formula & space group & system & experiment & functional & remark & result \\
\hline
CuHf2Bi3 & P-4m2, No. 115 & - & - & OFR2 & - & enthalpy of formation -0.1 eV atom⁻¹ \\
Au2ZnSiS4 & Pmn21, No. 31 & -3.6% (001) biaxial strain, out-of-plane dimension fixed & - & HSE06 & - & computed band-gap energy 2.3 eV \\
Sn3CdO4 & Amm2, No. 38 & fixed Sn3ZnO4 cell & - & rVV10 & without LO-TO splitting & highest Γ-point phonon frequency 483 1/cm \\
chalcopyrite beryllium silicon nitride & - & +1.5% biaxial strain parallel to (100) & unstrained BeSiN2 (Pna21): volume = 8.36 Å³/atom (diffraction) & PET-OMat-S (machine-learned potential) & - & V/N 9 Å3/atom \\
Ti2Ta5Nb & I4/mmm, No. 139 & - & - & HSE06 & - & V/N 18 Å3/atom \\
In5As2P3 & R3m, No. 160 & - & - & PBEsol & - & arithmetic mean of the Voigt and Reuss shear moduli 29.44 GPa; Hill-averaged Young's modulus 76.20 GPa; C11 107.2 GPa; C12 42.52 GPa; C13 35.24 GPa; C33 114.6 GPa \\
KNa3Pt2H4 & P-4m2, No. 115 & - & - & PBEsol & - & K_0 21 GPa \\
ZrVS3Te & P3m1, No. 156 & - & - & r²SCAN+rVV10 & - & density 4.552 g/cc; nearest-neighbor distance averaged over all atoms 2.532 Å; unit-cell edge length a 3.564 Å; lattice parameter c 12.14 Å; average distance from the V site to its 6 nearest neighbors 2.434 Å \\
Ca4AsP11 & P1, No. 1 & -1% biaxial strain parallel to (100) & - & r2SCAN & - & d_max from Ca to its first coordination shell 3.814 Å; strain perpendicular to the (100) plane 0.543 % \\
B2Ga2Al3Sb7 & R3m, No. 160 & - & - & optB88-vdW & doubtful: it includes the strain energy of another functional's geometry & enthalpy of formation 0.1 eV atom⁻¹ \\
AgCu2Sn & I-4m2, No. 119 & - & - & r2SCAN & - & in-plane ρλ product 10.36 10⁻¹⁶ Ω m²; bulk resistivity × MFP, c direction 11.26 10⁻¹⁶ Ω m² \\
Mn2GeTe4 & I-42m & - & - & r2SCAN & doubtful: it relaxed to a cell whose proportions differ from the given one's by over 8%; without LO-TO splitting & highest Γ-point phonon frequency 221 1/cm \\
BaSr2V2O8 & R3m, No. 160 & - & - & HSE06 & - & V/N 15 Å3/atom \\
Ba3Sr5Ge16 & Pm, No. 6 & - & - & HISS & doubtful: the cells may differ in a second way, such as a distortion that only some of them made, so their differences needn't come from the stated change & computed band-gap energy 0.8 eV \\
CaYRh2 & Cmmm & - & - & PBEsol & - & V/N 19 Å3/atom \\
RbYTe2 & P-3m1, No. 164 & - & - & sX-LDA & - & computed band-gap energy 1.8 eV \\
HgP2 & P63/mmc, No. 194 & pressurized to 2 GPa & - & r²SCAN+D3(BJ) & without LO-TO splitting & highest Γ-point phonon frequency 547 1/cm \\
Fe2Pt3Co & C2/m, No. 12 & - & - & PET-OMat-S (machine-learned potential) & without LO-TO splitting & highest Γ-point phonon frequency 230 1/cm \\
RbAuTe & P63/mmc & - & volume = 32.81 Å³/atom (diffraction) & mBEEF & - & V/N 34 Å3/atom \\
germanium diphosphide & Pa-3, No. 205 & - & - & LDA & - & V/N 17 Å3/atom \\
MgHg3Se4 & Pm-3m, No. 221 & - & - & r2SCAN & - & N(E) within ~0.4 eV of E_F 0.334 states/eV per atom; highest Γ-point phonon frequency of the simulation cell 163.3 1/cm \\
BaMnZnF6 & P312 & - & - & PBEsol+U & - & maximum spin magnetic moment on a single atom 4.665 Bohr magnetons \\
Lu2SbTe & R3m, No. 160 & - & - & optB88-vdW & - & V/N 28 Å3/atom \\
MgTi2Zn & P4mm, No. 99 & - & - & PBEsol & doubtful & mean free path l_e of conduction electrons at 300 K 1.756 nm \\